2H-MoSe2 (space group P63/mmc), at 1 GPa by GFN1-xTB (tight binding) (remark: doubtful: it relaxed to a cell whose proportions differ from the given one's by over 8%) => volume per atom 19.9 Å^3/atom
rocksalt YSb (space group Fm-3m) by PET-OMat-S (machine-learned potential) => volume per atom 29.9 Å^3/atom; vs measured: volume 29.28 Å³/atom (diffraction)
SnSiO4 (space group P21) by SevenNet-0 (machine-learned potential) => volume per atom 16.6 Å^3/atom
Ca2Sn2O5Te (space group I422), at 2 GPa by r²SCAN => volume per atom 15.4 Å^3/atom
Pd4Ni4Ge3Si5 (space group Pm) by GGA-PBEsol => volume per atom 13.7 Å^3/atom
rhombohedral BiFeO3, +3% uniaxial strain along [0001] by r²SCAN (remark: not the ground state) => volume per atom 12.9 Å^3/atom; vs measured: unstrained BiFeO3 (R3c): volume 12.36 Å³/atom (296 K, diffraction)
Na3As-type Na3Sb, +1.5% biaxial strain in the (0001) plane by GGA-PBEsol => volume per atom 29.5 Å^3/atom; vs measured: unstrained Na3Sb (P63/mmc): volume 29.48 Å³/atom (diffraction)
BiSb3Te6 (space group Cm) by PBE+D3(BJ) => volume per atom 32.0 Å^3/atom
PbSnSeTe (space group R3m) by GGA-PBE => volume per atom 31.3 Å^3/atom
Li2MgSn (space group Fm-3m) by GGA-PBEsol => volume per atom 18.3 Å^3/atom
Cd2HfSnO6 (space group I4/m) by SevenNet-0 (machine-learned potential) => volume per atom 12.9 Å^3/atom
Cd3Zn5S8 (space group P3m1), +3% uniaxial strain along [1-100] by r²SCAN => volume per atom 21.9 Å^3/atom
HfTi3O8 (space group Immm), +1.5% uniaxial strain along [010] by PET-OMAD-S (machine-learned potential) => volume per atom 10.9 Å^3/atom
FeZnSSe (space group Cm), +1.6% biaxial strain in the (001) plane by CHGNet 0.3.0 (machine-learned potential) (remark: doubtful) => volume per atom 22.0 Å^3/atom
rhombohedral BaTiO3, +2% biaxial strain in the (0001) plane by MACE-MPA-0 (machine-learned potential) => volume per atom 14.0 Å^3/atom; vs measured: unstrained BaTiO3 (R3m): volume 12.84 Å³/atom (diffraction)
TiNb4C2N3 (space group R-3m), at 2.5 GPa by PET-OMAD-S (machine-learned potential) => volume per atom 10.4 Å^3/atom
FePt2Ni3 (space group P4/mmm), -1% biaxial strain in the (001) plane by GGA-PBEsol => volume per atom 12.2 Å^3/atom
KCdSb (space group P4/nmm) by r²SCAN => volume per atom 32.2 Å^3/atom
Ga2Al2SbAs3 (space group Cm), +1.5% biaxial strain in the (010) plane by GGA-PBE => volume per atom 25.7 Å^3/atom
KTaO3 (space group Pm-3m), started as P4/mbm by r²SCAN => volume per atom 12.8 Å^3/atom; vs measured: volume 12.69 Å³/atom (298 K, diffraction)
In3GaTe2Se2 (space group P3m1) by PET-OMAD-S+D3(BJ) (machine-learned potential) => volume per atom 28.8 Å^3/atom
Sc2O3 (space group R-3c), -1% uniaxial strain along [0001] by GGA-PBEsol => volume per atom 11.5 Å^3/atom; vs measured: unstrained Sc2O3 (Ia-3): volume 11.80 Å³/atom (diffraction)
Cd2SSe (space group P3m1) by PET-OMat-S (machine-learned potential) => volume per atom 28.0 Å^3/atom
ZrTiGe2 (space group Amm2), -1% biaxial strain in the (001) plane by PET-MAD-S 1.6 (machine-learned potential) => volume per atom 17.3 Å^3/atom
wurtzite CdS (space group P63mc), +1% biaxial strain in the (0001) plane by GGA-PBE => volume per atom 26.2 Å^3/atom; vs measured: unstrained CdS (P63mc): volume 25.12 Å³/atom (diffraction)
Ba3HfSn2O9 (space group P-3m1) by GGA-PBEsol => volume per atom 14.1 Å^3/atom
CaCl2 (space group R-3m) by PBE+D3(BJ) => volume per atom 27.2 Å^3/atom; vs measured: CaCl2 (Pnnm): volume 28.09 Å³/atom (diffraction)
SrZrPd4Ga4 (space group P4mm) by PET-OMat-S (machine-learned potential) => volume per atom 19.0 Å^3/atom
Hg4TeSeS2 (space group Cm) by revPBE => volume per atom 29.8 Å^3/atom
CdZnO2 (space group P3m1) by GGA-PBEsol => volume per atom 14.0 Å^3/atom
WTiO4 (space group I-4m2), at 5 GPa by GGA-PBEsol => volume per atom 10.5 Å^3/atom
GeSi2O6 (space group C222), at 6 GPa by LDA => volume per atom 13.4 Å^3/atom